Within DFT (PBE), Zr3TiN2 in Amm2 is found to have a bulk modulus of 179 GPa.

3R-MoSSe in R3m, rhombohedral was studied in DFT (LDA) (remark: doubtful: it includes the strain energy of another functional's geometry), where its formation energy equals -0.94 eV/atom.

Within HSE06@PBE, a neutral S-on-Te antisite (site 2 of 2) in Zn4SSeTe2 in P3m1 (32-atom cell) is found to have a calculated widest gap near the Fermi level of 1.123 eV and a calculated gap between filled and empty levels of 1.123 eV.

A 2D slab of 3R-tungsten(IV) sulfide (3-layer-thick film) was studied in DFT (LDA) (remark: doubtful), where its electron affinity equals 4.21 eV.

Within DFT (LDA), the (100) surface of CsAlBr4 in Pnma (12.6 Å film) (remark: doubtful: it includes the strain energy of another functional's geometry) is found to have a surface energy of 0.11 J/m2.

Within DFT (PBEsol), hexagonal W-Cu compound WCu5 in P6_322, hexagonal is found to have a formation energy of 0.34 eV/atom.

A (0001) slab of alpha-quartz silicon(IV) oxide (7.4 Å thick) was studied in DFT (PBE), where its surface energy equals 2.22 J/m2. In the lab, SiO2 (quartz, P3121) shows a mean surface energy of 0.78 J/m² (powder).

A 2D slab of α-molybdenum(III) chloride (1L) was studied in rev-vdW-DF2, where its cleavage energy equals 0.23 J/m2.

monoclinic ordered In0.25Ga0.75As in Cm, monoclinic was studied in revTPSS, where its calculated band gap equals 0.00 eV. As measured, In0.25Ga0.75As (alloy, F-43m) has a band gap of 1.18 eV (film, strained on GaAs, optical measurement).

α-thorium(IV) silicate was studied in SevenNet-0 (machine-learned potential), where its volume equals 13.7 Å³/atom. As measured, it has a volume of 13.39 Å³/atom (diffraction).

A nitrogen atom occupying an oxygen lattice site (site 2 of 3) in thortveitite-type indium pyrosilicate (dopant: N, 4.76%) was studied in DFT (LDA), where its net spin moment of the cell equals 1 μB and its largest spin moment on one atom equals 0.447 μB.

Ba substituting for Sr in SrH4O3 in Pmc21 (1 in 4) was studied in r²SCAN+rVV10 (remark: doubtful: it includes the strain energy of another functional's geometry), where its substitution energy equals 0.41 eV.

An antimony atom occupying a zinc lattice site in defect chalcopyrite zinc gallium sulfide (1-in-5 replacement) was studied in DFT (r2SCAN), where its net spin moment of the cell equals 0.998 μB and its largest spin moment on one atom equals 0.262 μB.

Within DFT (r2SCAN), neutral interstitial zirconium in tetragonal ZrGeO4 (zirconium orthogermanate) in P4/nbm, tetragonal (24 atoms/cell) is found to have a largest shift of a host atom of 2.781 Å.

A neutral silicon-on-nitrogen antisite in chalcopyrite magnesium silicon nitride in I-42d, tetragonal (32-atom host supercell, chemical potentials taken from the elemental phases) was studied in DFT (r2SCAN), where its formation energy equals 8.35 eV.

Within r²SCAN+D3(BJ), a (10-10) slab of C14 HfAl2 (13.6 Å thick) is found to have a density of states within about 0.2 eV of the Fermi level of 0.375 states/eV per atom.

Within SCAN, rhombohedral lead silicide PbSi3 in R3m, rhombohedral is found to have a density of states within about 0.4 eV of the Fermi level of 0.100 states/eV per atom.

Within DFT (PBEsol), the (100) surface of CaNiZnP2 in I-4m2 (5.8 Å film) is found to have a density of states within about 0.2 eV of the Fermi level of 0.448 states/eV per atom.

Within r²SCAN+D3(BJ), the neutral tantalum vacancy (site 1 of 2) in 4Hb-tantalum(IV) selenide (36 atoms/cell) is found to have a mean outward shift of the defect site's first shell of neighbours of -0.083 Å and a largest shift of a host atom of 0.098 Å.

A (100) slab of R-diniobium pentoxide in C2/m, monoclinic (6.5 Å thick) was studied in HSE06@PBE, where its ionization energy equals 7.07 eV. Experiment gives Nb2O5 (phase not stated) an ionisation energy of 7.79 eV.

Te substituting for Cl in Na2HCl in R-3m (under -0.8% of biaxial strain in the (0001) plane ({111} on the underlying cubic axes), 1 in 7) was studied in PW91 (remark: doubtful: it includes the strain energy of another functional's geometry), where its substitution energy equals 4.13 eV.

RhB in P63/mmc was studied in DFT (PBEsol), where its lattice constant a equals 3.366 Å, its lattice constant c equals 4.094 Å, its density equals 9.405 g/cm³, its mean distance to the nearest neighbour equals 2.121 Å and its shortest distance between two atoms equals 2.047 Å. In experiments on it, a = 3.309, c = 4.224 Å (hexagonal).

Within DFT (LDA), a (110) slab of γ-copper monochloride (11.5 Å thick) (remark: doubtful: the cells may differ in a second way, such as a distortion that only some of them made, so their differences needn't come from the stated change) is found to have an electron affinity of 4.17 eV.

A (100) surface slab of ordered Zr0.5Ti0.5Si (thickness ≈ 7 Å, indices referred to the ordered cell, W substituted for the outermost Ti) was studied in HSEsol, where its work function equals 4.06 eV.

Within DFT (LDA), MoSi2-type Cr2Al (remark: doubtful: it includes the strain energy of another functional's geometry) is found to have a formation energy of -0.10 eV/atom. As measured, it has a formation enthalpy of -32.7 kJ/mol (C11).

Within DFT (PBEsol), a sheet of GaS is found to have a lattice constant a of 3.584 Å and a height between the outermost atoms of 4.654 Å.

Within PET-OMAD-S (machine-learned potential), rhombohedral HfSiC2 in R3m, rhombohedral (remark: doubtful: the cell is unstable against strain in DFT) is found to have a bulk modulus of 166 GPa.

Al5GaN4P2 in P31m was studied in DFT (r2SCAN), where its volume equals 13.4 Å³/atom.

Within DFT (PBE), the (110) surface of CoNiAl2 in P4/mmm (6.1 Å film) is found to have a mean distance to the nearest neighbour of 2.446 Å, a distance between the film's outermost nuclei of 4.264 Å and a shortest distance between two atoms of 2.399 Å.

A (11-20) surface slab of NiAs (nickel monoarsenide) (around 7 angstroms thick, outermost nickel swapped out for iron) was studied in DFT (PBEsol), where its work function equals 4.95 eV.

Within AM05, a neutral selenium-on-magnesium antisite in orthorhombic MgZn3S2Se2 in Amm2, orthorhombic (32-atom host supercell, chemical potentials taken from the elemental phases) (remark: doubtful: it includes the strain energy of another functional's geometry) is found to have a formation energy of 4.23 eV.

Within DFT (LDA), monoclinic PdRuIrNiSi8 in P2/m, monoclinic (remark: doubtful: it includes the strain energy of another functional's geometry) is found to have a formation energy of -0.42 eV/atom.